## YSeF (space group P-6m2, No. 187)
vdW-DF3-opt1 results
volume: 18 Å³/atom
measured: YSeF (Pnma): volume 21.28 Å³/atom (diffraction)

## CuAuIn2Te4 (space group I-4)
HSE06 results
volume: 32 Å³/atom

## CsCl-type CoSi (space group Pm-3m, No. 221), biaxially strained by -2.25% in the (001) plane
PET-OMat-S (machine-learned potential) results
volume: 11 Å³/atom

## TiPtPd2 (space group P4/mmm, No. 123)
vdW-DF2 results
volume: 17 Å³/atom

## MgGeSe2 (space group P-3m1, No. 164)
PBEsol results
volume: 21 Å³/atom

## ScSbO4 (space group P2_1/c, No. 14)
LDA results
volume: 11 Å³/atom

## AgNi3Al4 (space group Cmmm, No. 65)
LAK results
volume: 13 Å³/atom

## zinc-blende InP (space group F-43m)
PBEsol results
volume: 25 Å³/atom
measured: volume 25.03 Å³/atom (diffraction)